Calculated properties

When hexagonal Au1 Mg3 in P63/mmc (+1.6% biaxial strain in (0001), no Poisson relaxation) is calculated with optB88-vdW, the calculated band gap Eg is 0.00 eV.

We ran AM05 on rock-salt NaBr (biaxially strained by -2.4% in the (001) plane) and found that its static relative permittivity is 6.8. Experimentally, unstrained NaBr (Fm-3m) has a static permittivity of 5.78 (4.2 K).

We ran DFT (r2SCAN) on orthorhombic O10 Ru1 V2 W1 in Pmn21 (biaxially strained by +1% in the (001) plane) (remark: doubtful: the average over energy may be far from the value at the Fermi level itself, and can even change the other way) and found that its mean density of states in a window of roughly ±0.4 eV centred on EF is 0.226 states/eV per atom.

We ran PBE+D3(BJ) on monoclinic Br1 Cl1 V1 in Cm (at a pressure of 1.5 GPa) (remark: doubtful: differences from other cells or methods may come from unequal k-meshes, smearings or other settings) and found that its largest atomic spin magnetic moment is 2.290 μ_B.

We ran PET-OMat-S+D3(BJ) (machine-learned potential) on hexagonal S1 Se2 Sr3 in P-6m2 and found that its formation energy per atom is -2.12 eV per atom.

We ran PET-OMat-S (machine-learned potential) on CsCl-type TiOs and found that its volume per atom is 14.8 Å³/atom. When it is measured, the volume is 14.47 Å³/atom (diffraction).

When rhombohedral Al2 O6 Sn1 Sr1 in R32 is calculated with TPSS, the conduction-band effective mass is 0.25 m₀.

When cubic perovskite LaAlO3 (+3% [110] uniaxial strain) is calculated with PBE0@PBE, the calculated band gap Eg is 5.53 eV. Experimentally, unstrained LaAlO3 (amorphous) has a band gap of 5.6 eV.

We ran PET-OMat-S (machine-learned potential) on spinel MgLu2Se4 and found that its volume per atom is 27.3 Å³/atom.

We ran HSE06@PBE on HgCd2S3 in P63mc (on the lattice of HgMg2S3) and found that its calculated lowest direct band-gap energy E_dir is 1.420 eV.

We ran DFT (PBEsol) on orthorhombic Au1 Sb1 Sn8 in C222 (biaxially strained by -1.5% in the (001) plane) and found that its volume per atom is 27.0 Å³/atom.

When molybdomenite (PbSeO3) (biaxially strained by +1.6% in the (001) plane) is calculated with r²SCAN+rVV10 (remark: without LO-TO splitting), the top zone-centre optical mode is 789 1/cm.

We ran DFT (PBEsol) on LiNi2Sn in Fm-3m and found that its formation energy per atom is -0.29 eV per atom.

We ran DFT (PBE) on trigonal Se in P3221 (remark: doubtful) and found that its cell parameter a is 4.510 angstrom. Experimentally, Se (P3221) has a = 4.36, c = 4.95 Å (gray (hexagonal)).

We ran RPBE on ZnSe in Fm-3m and found that its formation energy per atom is -0.34 eV per atom. In experiments on ZnSe (F-43m), the formation enthalpy is -163 kJ/mol (298 K).

When trigonal F6 Fe1 Ga1 Na1 in P321 is calculated with DFT (r2SCAN), the largest atomic spin magnetic moment is 3.720 μ_B.